Computed values

At the HSE06 level, HgCd(SCN)4 (I-4) shows a theoretical band gap E_g of 3.60 eV. In experiments on it, the band gap is 3.27 eV.

At the HSE06 level, monoclinic Na3MnCr2Se6 (C2/m, monoclinic) shows a theoretical band gap E_g of 0.19 eV.

According to r²SCAN, hexagonal Sc3(SeO3)4F (P6_3, hexagonal) has a theoretical band gap E_g of 4.62 eV.

At the HSE06 level, monoclinic MgBe2TeO6 (C2/c, monoclinic) shows a theoretical band gap E_g of 4.35 eV.